Computed values

crystal & space group & case & theory & result & experiment \\
\hline
tetragonal O$_6$RuSr$_2$Zr & I4/m, #87 & - & GGA-PBE & cell length a 5.705 angstrom; lattice constant c 8.166 angstrom; density 5.792 g/cc; ⟨d$_{NN}$⟩ 2.138 angstrom & - \\
PrFe4B4 & P42/n & - & GGA-PBE & cell length a 7.078 angstrom; lattice constant c 3.802 angstrom & - \\
orthorhombic HfMoNb$_2$Si$_4$ & Pmmm, #47 & at 10 GPa & GGA-PBEsol & cell length a 3.493 angstrom; lattice parameter b 4.512 angstrom; lattice constant c 7.447 angstrom; density 8.101 g/cc; ⟨d$_{NN}$⟩ 2.536 angstrom & - \\
Li4Ti3Mn5O16 & Cm & - & PBE+U & cell length a 10.25 angstrom; lattice parameter b 5.913 angstrom; lattice constant c 9.749 angstrom; lattice angle β of the conventional cell 92.50 deg & - \\
orthorhombic CSi$_2$Sn & Pmm2, #25 & - & GGA-PBE & cell length a 3.248 angstrom; lattice parameter b 3.952 angstrom; lattice constant c 5.522 angstrom; density 4.379 g/cc; ⟨d$_{NN}$⟩ 2.114 angstrom; min. C–1NN distance 1.916 angstrom & - \\
L12 LaPd3 & Pm-3m & - & GGA-PBE & cell length a 4.230 angstrom; density 10.05 g/cc; ⟨d$_{NN}$⟩ 2.991 angstrom & a = 4.228 Å (diffraction) \\
Ta3WN4 & Imm2 & - & r²SCAN & cell length a 2.930 angstrom; lattice parameter b 11.51 angstrom; lattice constant c 5.058 angstrom; density 15.24 g/cc; ⟨d$_{NN}$⟩ 2.212 angstrom; min. Ta–1NN distance 2.206 angstrom & - \\
monoclinic C$_2$N$_4$Nb$_5$Ta & C2/m, #12 & under biaxial strain of +1.6% in the (010) plane & r²SCAN & cell length a 16.63 angstrom; lattice parameter b 3.089 angstrom; lattice constant c 5.524 angstrom; density 9.002 g/cc; ⟨d$_{NN}$⟩ 2.199 angstrom; min. C–1NN distance 2.179 angstrom & - \\
rhombohedral GeMnO$_3$ & R3c, #161 & under biaxial strain of -2.4% in the (0001) plane & GGA-PBE & cell length a 5.072 angstrom; lattice constant c 13.60 angstrom; density 5.771 g/cc; ⟨d$_{NN}$⟩ 1.924 angstrom; min. O–1NN distance 1.892 angstrom; d$_{max}$ from O to its first coordination shell 2.280 angstrom & unstrained GeMnO3 (orthopyroxene (enstatite type), Pbca): density 4.777 g/cm³ (X-ray lattice constants) \\
PdNiGe & P3m1 & +0.8% biaxial strain in the (0001) plane & GGA-PBE & cell length a 4.100 angstrom; lattice constant c 5.852 angstrom; density 9.267 g/cc; ⟨d$_{NN}$⟩ 2.441 angstrom; min. Pd–1NN distance 2.443 angstrom; d$_{max}$ from Pd to its first coordination shell 3.185 angstrom & unstrained PdNiGe (PbFCl type, P4/nmm): density 9.74 g/cm³ (X-ray density, X-ray diffraction) \\
monoclinic Al$_5$GaP$_6$ & Cm, #8 & -1.6% uniaxial deformation along [010] & GGA-PBEsol & cell length a 20.18 angstrom; lattice parameter b 3.806 angstrom; lattice constant c 6.727 angstrom; density 2.668 g/cc; ⟨d$_{NN}$⟩ 2.356 angstrom; min. Al–1NN distance 2.356 angstrom & - \\
Zr2TiSiO8 & Cmmm & -2% uniaxial strain along [100] & GGA-PBE & cell length a 6.426 angstrom; lattice parameter b 6.643 angstrom; lattice constant c 6.202 angstrom; density 4.847 g/cc; ⟨d$_{NN}$⟩ 1.889 angstrom; min. Si–1NN distance 1.788 angstrom & - \\
h-BN & P63/mmc & -0.75% uniaxial strain along [1-100] & rVV10 & cell length a 2.506 angstrom; lattice constant c 6.652 angstrom; density 2.268 g/cc; ⟨d$_{NN}$⟩ 1.446 angstrom; min. B–1NN distance 1.446 angstrom; d$_{max}$ from B to its first coordination shell 1.452 angstrom & unstrained BN (P63/mmc): a = 2.504, c = 6.66 Å; unstrained BN (graphite-like, P63/mmc): density 2.25 g/cm³ (crystal specific gravity) \\
trigonal PbS$_3$SeW & P3m1, #156 & at 3 GPa & rev-vdW-DF2 & cell length a 3.440 angstrom; lattice constant c 11.90 angstrom; density 7.708 g/cc; ⟨d$_{NN}$⟩ 2.584 angstrom; average Pb-site bond length (6 nearest neighbors) 2.757 angstrom & - \\
monoclinic Ge$_3$S$_2$Se$_2$Sn & Pm, #6 & under biaxial strain of +1.5% in the (001) plane & rev-vdW-DF2 & cell length a 4.401 angstrom; lattice parameter b 3.931 angstrom; lattice constant c 10.96 angstrom; density 4.896 g/cc; ⟨d$_{NN}$⟩ 2.513 angstrom; min. Se–1NN distance 2.614 angstrom & - \\
rhombohedral BaTiO3 & R3m & +1% uniaxial strain along [0001] & GGA-PBE & cell length a 5.744 angstrom; lattice constant c 7.168 angstrom; density 5.672 g/cc; ⟨d$_{NN}$⟩ 2.055 angstrom; min. Ba–1NN distance 2.808 angstrom; d$_{max}$ from Ba to its first coordination shell 3.014 angstrom & unstrained BaTiO3 (P4mm): density 6 g/cm³ (300 K); unstrained BaTiO3 (R3m): a = 5.655, c = 6.953 Å (diffraction) \\